Computed values

Neutral antisite vanadium on the iridium sublattice in A15 IrV3 (32-atom supercell) was studied in r2SCAN, where its density of states within about 0.4 eV of the Fermi level equals 0.723 states/eV per atom. Within PBE, a scandium dopant on a tantalum site (Sc_Ta) in C2HfTa (R-3m) (14.3% Sc-doped) is found to have a density of states within about 0.4 eV of the Fermi level of 0.233 states/eV per atom. Within PW91, C2SiW (P3m1) (ε_biaxial = -0.5%, strain plane (0001) in the ordered-cell basis) is found to have a density of states within about 0.4 eV of the Fermi level of 0.340 states/eV per atom. Within LDA, CGeSi4 (P3m1) is found to have a density of states within about 0.4 eV of the Fermi level of 0.105 states/eV per atom. A neutral niobium interstitial (Nb_i) in Nb3S4 (P6_3/m) (28-atom supercell) was studied in PBEsol, where its density of states within about 0.4 eV of the Fermi level equals 0.437 states/eV per atom. Within PBE, a palladium dopant on a platinum site (Pd_Pt) in Hg4Pt (Im-3m) (sublattice concentration 1/5) is found to have a density of states within about 0.4 eV of the Fermi level of 0.106 states/eV per atom. Ru15Au (Fmm2) was studied in LDA, where its density of states within about 0.4 eV of the Fermi level equals 0.877 states/eV per atom. Sb substituting for Ge in a sheet of SiGeS2Se2 (25% Sb) was studied in WC, where its density of states within about 0.4 eV of the Fermi level equals 0.139 states/eV per atom. C4Mo3W (Pmm2) was studied in LAK, where its density of states within about 0.4 eV of the Fermi level equals 0.182 states/eV per atom. Within LAK, SrHfZnCd3Sb4 (Pm) is found to have a density of states within about 0.4 eV of the Fermi level of 0.309 states/eV per atom. AlN4Ti3 (P-43m) was studied in r2SCAN, where its density of states within about 0.4 eV of the Fermi level equals 0.460 states/eV per atom. Within r2SCAN, Pb substituting for Al in YAl2 (Fd-3m) (1 in 16) is found to have a density of states within about 0.4 eV of the Fermi level of 0.409 states/eV per atom. Within PBE, Co6Fe4MnNi5 (Fmmm) is found to have a density of states within about 0.4 eV of the Fermi level of 1.008 states/eV per atom, a spin polarisation near the Fermi level of -40.34 % and a largest spin moment on one atom of 2.777 μB. Within PBEsol, a carbon dopant on a nitrogen site (C_N) in WC-type NV (25% C-doped) (remark: doubtful) is found to have a density of states within about 0.4 eV of the Fermi level of 0.472 states/eV per atom. CaN2 (I4/mmm) was studied in r2SCAN, where its density of states within about 0.4 eV of the Fermi level equals 0.454 states/eV per atom. Within PBEsol, W is found to have a density of states within about 0.4 eV of the Fermi level of 0.483 states/eV per atom, a Drude plasma energy (mean over directions) of 7.760 eV and a resistivity times mean free path, ρλ (mean over directions) of 7.956 10⁻¹⁶ Ω m². As measured, it has a plasma energy of 6.4 eV. As measured, W (Im-3m) has a product of resistivity and mean free path of 10.1 10⁻¹⁶ Ω m² (film, by Fuchs' model, Fuchs-Sondheimer fit of resistivity against thickness). A niobium dopant on a molybdenum site (Nb_Mo) (site 2 of 2) in Mo3S8Ti (P-6m2) (16.7% Nb-doped) was studied in r2SCAN, where its density of states within about 0.4 eV of the Fermi level equals 0.212 states/eV per atom. A neutral vacancy on the germanium sublattice (V_Ge) in C3GeTa4 (P-43m) (64-atom supercell) was studied in r2SCAN, where its density of states within about 0.4 eV of the Fermi level equals 0.420 states/eV per atom. A15 GaMo3 (Pm-3n) was studied in PBEsol, where its density of states within about 0.4 eV of the Fermi level equals 0.443 states/eV per atom. An oxygen dopant on a fluorine site (O_F) in FLi2 (P-3m1) (sublattice concentration 1/9) was studied in PBEsol, where its density of states within about 0.4 eV of the Fermi level equals 0.124 states/eV per atom. Nb2W2Mo (Cm) was studied in PBEsol, where its density of states within about 0.4 eV of the Fermi level equals 0.540 states/eV per atom. AlTa (P4/mmm) was studied in LDA, where its density of states within about 0.4 eV of the Fermi level equals 0.446 states/eV per atom. Within r2SCAN, a neutral Se vacancy in Ti2S3Se (P3m1) (24-atom cell) (remark: doubtful) is found to have a density of states within about 0.4 eV of the Fermi level of 0.397 states/eV per atom. An oxygen dopant on a nitrogen site (O_N) (site 1 of 3) in HfN5Zr4 (C2/m) (sublattice concentration 1/15) was studied in r2SCAN+rVV10, where its density of states within about 0.4 eV of the Fermi level equals 0.321 states/eV per atom.